Calculated properties

| compound | symmetry | method | volume [Å³/atom] | expt. |
|---|---|---|---|---|
| Au₄Cu₅Sn₃ | P3m1 | PBEsol | 16.3 | - |
| rocksalt silicon carbide | - | non-SCC DFTB (tight binding) | 11.4 | SiC (27-layer polytype, R3m): volume = 10.34 Å³/atom (diffraction) |